DFT results

- TaTiB2 [R-3m]: MACE-MPA-0 (machine-learned potential) ΔE$_{f}$ -0.53 eV per atom
- GeTiO$_{4}$ [#149], +1% biaxial strain in the (0001) plane, other dimensions held: AM05 CBM effective mass 1.70 mₑ
- GdPt2AgZn2 [Imm2], -1.2% biaxial strain in the (001) plane: DFT (PBE) near-Fermi-level density of states (DOS, window half-width ≈ 0.2 eV) 0.433 states/eV per atom, degree of spin polarisation around E$_{F}$ -11.49 %, maximum site-projected spin moment 6.805 μ_B, total energy per atom referenced to zero strain 3.141 meV atom⁻¹, half-trace of the in-plane stress tensor (compression negative) -2.315 GPa
- Ba$_{3}$In$_{2}$O$_{6}$ [#139]: DFT (PBE) average volume per atom 17.9 Å³ per atom [measured: volume 17.33 Å³/atom (diffraction)]
- TiNb [#141]: MACE-MPA-0 (machine-learned potential) ΔE$_{f}$ 0.04 eV per atom
- V$_{3}$CrO$_{8}$ [#65]: MACE-MPA-0 (machine-learned potential) (remark: without LO-TO splitting) top zone-centre optical mode 617 cm-1
- ThCdSe$_{3}$ [#63]: r2SCAN meta-GGA (remark: doubtful: it includes the strain energy of another functional's geometry) ΔE$_{f}$ -1.48 eV per atom
- FeIr$_{3}$Ni$_{3}$Ge [#99]: MACE-MPA-0 (machine-learned potential) (remark: not the ground state) average volume per atom 13.0 Å³ per atom
- SrIn$_{2}$SbP [#186]: DFT (PBE) bulk modulus B$_{0}$ 39 GPa
- Fe$_{2}$PI [#156], on the lattice of Mn2PI: rev-vdW-DF2 near-Fermi-level density of states (DOS, window half-width ≈ 0.2 eV) 1.180 states/eV per atom, average Fermi velocity 1.277 10⁵ m/s, degree of spin polarisation around E$_{F}$ -31.27 %, maximum site-projected spin moment 2.714 μ_B
- NaPb [#123]: r2SCAN meta-GGA ΔE$_{f}$ -0.23 eV per atom [measured: NaPb (I41/acd): formation enthalpy -45.9 kJ/mol (298 K)]
- Mg$_{10}$AlAs [#38], +2.4% uniaxial strain along [010]: RPBE near-Fermi-level density of states (DOS, window half-width ≈ 0.4 eV) 0.385 states/eV per atom